compound, space group, case, theory, remark, result, observed
AuAg, R-3m, "(11-20)-oriented surface, film thickness 8.6 Å", PBEsol, -, electron work function 4.69 eV, -
ZrTi₃, P6₃/mmc, -, rev-vdW-DF2, -, density of electronic states g(E) within roughly 0.2 eV on either side of the Fermi level 1.145 states/eV per atom, -
YSc₃InN₅, Cm, "neutral Sc vacancy (site 1 of 3), 30-atom supercell, elemental reference states", PET-OMat-S (machine-learned potential), -, ΔEf 8.79 eV, -
TiNiSi₂, P4/mmm, "Fe substitutional on Ni, site fraction 1/8", PBE, -, density of electronic states g(E) within roughly 0.4 eV on either side of the Fermi level 0.546 states/eV per atom; spin polarization near EF -1.04 %; cell spin magnetic moment 1.024 μB; largest atomic spin magnetic moment 1.027 μB, -
FeO, P4₂/mmc, "(101)-oriented surface, film thickness 4.9 Å", SevenNet-l3i5 (machine-learned potential), not the ground state, γ_surf 0.67 J/m^2, -
alpha-NaH2N, Fddd, -, revPBE+D3(BJ), doubtful: it relaxed to a cell whose proportions differ from the given one's by over 8%, average volume per atom 10.5 Å3/atom, volume = 11.79 Å³/atom (diffraction)
zinc-blende ZnS, F-43m, "(110)-oriented surface, film thickness 17.1 Å", RPBE, -, electron affinity (EA) 3.44 eV, "electron affinity = 3.8 eV ((110) face, photoemission ionisation energy minus band gap)"
FePtSi₂, P2₁, "(001)-oriented surface, film thickness 4.7 Å", SCAN, doubtful, electron affinity (EA) 5.12 eV, -